First-principles data

- C4Si2TaTi (P3m1): DFT (r2SCAN) density of electronic states g(E) within roughly 0.2 eV on either side of the Fermi level 0.279 states/eV per atom
- Pt5Rh (C2/m), +1.2% [100] uniaxial strain: SevenNet-0 (machine-learned potential) (remark: without LO-TO splitting) top zone-centre optical mode 170 cm-1
- AuNd2Si2Zn (P-6m2): AM05+U+SOC density of electronic states g(E) within roughly 0.2 eV on either side of the Fermi level 0.656 states/eV per atom, maximum atom-resolved spin moment 2.909 Bohr magnetons, maximum absolute site-resolved orbital moment m_orb 4.320 Bohr magnetons
- Ca2Os2Ge2C (C2/m): PET-OMAD-S (machine-learned potential) (remark: without LO-TO splitting) top zone-centre optical mode 928 cm-1
- HgPbSeTe (P3m1), using the CdHgSeTe cell parameters: PET-OMat-S (machine-learned potential) (remark: doubtful: a control may not isolate what it is meant to, or may not be quite as described; without LO-TO splitting) top zone-centre optical mode 161 cm-1
- Pb3As4 (P-43m): DFT (PBEsol) density of electronic states g(E) within roughly 0.2 eV on either side of the Fermi level 0.271 states/eV per atom, Voigt–Reuss–Hill shear modulus 13.36 GPa, Hill-averaged Young's modulus 34.66 GPa, elastic constant C11 41.82 GPa, elastic constant C12 21.81 GPa, elastic constant C44 16.22 GPa
- Co3Ni2 (R-3m): DFT (PBEsol) E_form 0.00 eV atom⁻¹
- ordered In0.2Al0.8Sb (I-4): MACE-MPA-0 (machine-learned potential) (remark: without LO-TO splitting) top zone-centre optical mode 281 cm-1
- GeSi4Sn (Imm2), at 0.5 GPa: DFT (PBEsol) theoretical bandgap 0.19 eV
- Al2PtRhTi2 (P-6m2): DFT (r2SCAN) E_form -0.90 eV atom⁻¹
- InB3P2As2 (Cm): PET-OMAD-S (machine-learned potential) volume 15.5 Å3/atom
- CaCuP (P63/mmc): hybrid DFT (HSE06) (remark: doubtful: it includes the strain energy of another functional's geometry) E_form -0.95 eV atom⁻¹
- S3Sb6Se2Te4 (Cm): r2SCAN+D3(BJ) volume 29.1 Å3/atom
- HgSeSn4Te4 (R3m): r2SCAN+rVV10 density of electronic states g(E) within roughly 0.2 eV on either side of the Fermi level 0.211 states/eV per atom
- CuH2K (I-42d): DFT (PBEsol) (remark: without LO-TO splitting) top zone-centre optical mode 1735 cm-1
- Bi2GeTe4 (R-3m), -1.5% [0001] uniaxial strain: optPBE-vdW total energy per atom referenced to zero strain 0.682 meV per atom, uniaxial stress σ (positive in tension) -0.388 GPa
- LiTa2 (P21/m): DFT (PBEsol) volume 17.4 Å3/atom
- bismuth disulfide (BiS2) (P-1): r2SCAN50 theoretical bandgap 3.75 eV [experiment: BiS2 (monoclinic high-pressure phase, C2/m): band gap = 1.1 eV (powder, UV-Vis-NIR spectroscopy)]
- Cd2HgSSe2 (P3m1): MACE-MPA-0 (machine-learned potential) lowest ω_opt(Γ) (< 0 if imaginary) 24.54 cm-1
- AgAuInNi (I-4m2): hybrid DFT (HSE06) Debye temperature ΘD from the average sound velocity 189.3 K
- V6Mo3ZnW2 (Immm): DFT (r2SCAN) volume 14.2 Å3/atom
- OSe2Sr3 (P-3m1), using the Sr3OS2 cell parameters: DFT (r2SCAN) theoretical bandgap 2.31 eV
- Ge2Y (I4/mmm): DFT (LDA) (remark: without LO-TO splitting) top zone-centre optical mode 284 cm-1
- ordered Cd0.4Hg0.6Te (I-4m2): Stillinger-Weber (force field) elastic constant C44 19.73 GPa, Hill-averaged Poisson ratio 0.328, polycrystalline longitudinal sound velocity 2.993 km/s, polycrystalline shear wave velocity 1.515 km/s, Debye temperature ΘD from the average sound velocity 156.4 K
- GaRh7 (Fm-3m), +2.4% [001] uniaxial strain: PET-MAD-S 1.6 (machine-learned potential) volume 13.8 Å3/atom
- HfIrCu4 (F-43m): hybrid DFT (HSE06) theoretical bandgap 0.00 eV
- Al2Ga3N4P (R3m), biaxially strained by -0.5% in the (10-10) plane: HSE12 volume 12.3 Å3/atom
- anatase hafnium oxide (I41/amd), at 3 GPa: DFT (PBEsol) (remark: doubtful: two programs disagree under PBEsol) lattice thermal conductivity (κxx + κyy + κzz)/3 at 300 K 14.70 W/(m·K), phonon thermal conductivity κph in the plane normal to c at 300 K 18.75 W/(m·K), phonon thermal conductivity along the c-axis at 300 K 6.584 W/(m·K), mean phonon thermal conductivity κph at 300 K, excluding phonon-isotope scattering 14.74 W/(m·K) [experiment: HfO2 (monoclinic, P21/c) at ambient pressure: thermal conductivity = 1.67 W/(m K) (311 K), thermal conductivity = 1.14 W/(m K); HfO2 (phase not stated) at ambient pressure: thermal conductivity = 1.14 W/(m K) (298 to 698 K)]
- ordered Si0.5Ge0.5 (P21): AM05 (remark: doubtful) average high-frequency dielectric constant 27.19, static refractive index n(0) averaged over directions 5.214
- ordered Mg0.5Hg0.5O (R-3m), +2.4% [0001] uniaxial strain: DFT (PBEsol) (remark: doubtful: two programs disagree under PBEsol) theoretical smallest valence-to-conduction band gap at the same k-point 2.232 eV
- AlLa3O (Pm-3m), +3.38% shear deformation between [110] and [001]: DFT (PBEsol) intrinsic resistivity at 300 K 20.9 uOhm cm
- Al2HfRu (F-43m): SCAN E_form -0.61 eV atom⁻¹